HfSiO4 (P-4m2, #115), pressurized to 20 GPa by GGA-PBE -> length of lattice vector a 3.267 Å, unit-cell edge length c 5.205 Å, mass per unit volume 8.087 g/cc; vs lab value: HfSiO4 (hafnon, zircon type, I41/amd) at ambient pressure: density 7 g/cm³
SnP2S6, 2D sheet by GGA-PBE -> length of lattice vector a 6.137 Å, mean NN distance 2.110 Å, thickness between the outermost atoms 3.374 Å, minimum first-shell coordination distance d_min of Sn 2.619 Å, largest Sn–ligand distance in the first coordination shell 2.619 Å
Mo (Fm-3m, #225) by GGA-PBE -> length of lattice vector a 4.001 Å, mass per unit volume 9.952 g/cc, mean NN distance 2.829 Å; vs lab value: Mo (bc cubic, Im-3m): density 10.2 g/cm³ (293 K)
CsBiF6 (R-3, #148) by GGA-PBE -> length of lattice vector a 8.247 Å, unit-cell edge length c 8.469 Å, mass per unit volume 4.552 g/cc, mean NN distance 2.184 Å, minimum first-shell coordination distance d_min of Cs 3.191 Å, largest Cs–ligand distance in the first coordination shell 3.440 Å; vs lab value: a = 7.93, c = 8.274 Å (diffraction)
InAlO3 (Cm) by GGA-PBE -> length of lattice vector a 12.14 Å, b-axis length 3.131 Å, unit-cell edge length c 6.470 Å, mass per unit volume 5.358 g/cc, mean NN distance 1.917 Å, conventional-cell β 106.9 °
NbW3S8 (Pmm2, #25) by PBE+D3(BJ) -> length of lattice vector a 3.189 Å, b-axis length 11.98 Å, unit-cell edge length c 5.532 Å, mass per unit volume 7.078 g/cc, mean NN distance 2.413 Å
NiCu2Al (P2/m), -0.5% biaxial strain in the (001) plane by GGA-PBE -> length of lattice vector a 4.207 Å, b-axis length 2.716 Å, unit-cell edge length c 4.375 Å, mass per unit volume 7.317 g/cc, mean NN distance 2.504 Å, minimum first-shell coordination distance d_min of Ni 2.504 Å
K4ZnPAs (R3m, #160) by r²SCAN -> length of lattice vector a 5.683 Å, unit-cell edge length c 26.48 Å, mass per unit volume 2.204 g/cc, mean NN distance 2.862 Å
CaRuO2Se (P4/mmm, #123), pressurized to 10 GPa by GGA-PBE -> length of lattice vector a 3.853 Å, unit-cell edge length c 5.032 Å, mass per unit volume 5.603 g/cc, mean NN distance 2.204 Å, minimum first-shell coordination distance d_min of Se 2.516 Å, largest Se–ligand distance in the first coordination shell 2.725 Å
ordered NbAs0.5P0.5 (Imm2, #44), +0.8% equibiaxial strain in (001) by GGA-PBEsol -> length of lattice vector a 3.382 Å, b-axis length 3.429 Å, unit-cell edge length c 11.36 Å, mass per unit volume 7.356 g/cc, mean NN distance 2.549 Å, minimum first-shell coordination distance d_min of As 2.598 Å
Cs2Mn4Zn2O7 (P42/mnm, #136) by PBE+U -> length of lattice vector a 11.41 Å, unit-cell edge length c 3.603 Å
ordered Mg0.5Zn0.5O (R-3m, #166), +0.75% equibiaxial strain in (0001) by GGA-PBE -> length of lattice vector a 3.065 Å, unit-cell edge length c 14.75 Å, mass per unit volume 5.052 g/cc, mean NN distance 2.144 Å, minimum first-shell coordination distance d_min of Mg 2.133 Å, largest Mg–ligand distance in the first coordination shell 2.133 Å